Within r²SCAN, rhombohedral PbZnTe2 (R-3m, No. 166) (at 4 GPa) is found to have an atomic volume of 26.9 Å³ per atom.
monoclinic Ge11C (Cm, No. 8) was studied in GFN1-xTB (tight binding), where its atomic volume equals 22.3 Å³ per atom.
orthorhombic Fe5Ni3 (C222, No. 21) (under biaxial strain of +2% in the (001) plane) was studied in GGA-PBEsol, where its atomic volume equals 11.2 Å³ per atom.
In experiments on unstrained ZnSiO3 (C2/c), the volume is 11.05 Å³/atom (diffraction). orthorhombic zinc metasilicate (ZnSiO3) (Imm2, No. 44) (under biaxial strain of +1% in the (010) plane) was studied in GGA-PBEsol, where its atomic volume equals 8.9 Å³ per atom.
Within PET-OMat-S (machine-learned potential), rhombohedral ordered Hf1.5Ti1.5N2 (R32, No. 155) (at 16 GPa) is found to have an atomic volume of 11.9 Å³ per atom.
rhombohedral PbCdSe2 (R3m, No. 160) was studied in DFT-LDA, where its atomic volume equals 28.5 Å³ per atom.
InAlP2 (R3m) (+2.4% uniaxial strain along [11-20]) was studied in GFN1-xTB (tight binding), where its atomic volume equals 24.1 Å³ per atom.
Experiment gives NaHF2 (R-3m) a volume of 11.98 Å³/atom (diffraction). Within optB86b-vdW, rhombohedral sodium bifluoride (NaHF2) (R-3m, No. 166) is found to have an atomic volume of 11.9 Å³ per atom.